Simulation summary

SrMg2N2 (P-3m1, #164), [1-100] axis strained uniaxially by -1.5% / PET-OMat-S (machine-learned potential) / average volume per atom: 14.6 Å³/atom
Zr3N4 (R-3m, #166) / PBEsol / average volume per atom: 12.0 Å³/atom [observed: Zr3N4 (I-43d): volume = 10.94 Å³/atom (diffraction)]
ordered Al0.5In1.5S3 (Cm, #8) / PET-OMat-S+D3(BJ) (machine-learned potential) / average volume per atom: 28.0 Å³/atom
ordered ScP0.5Sb0.5 (P4/mmm, #123) / MACE-MPA-0 (machine-learned potential) / average volume per atom: 22.3 Å³/atom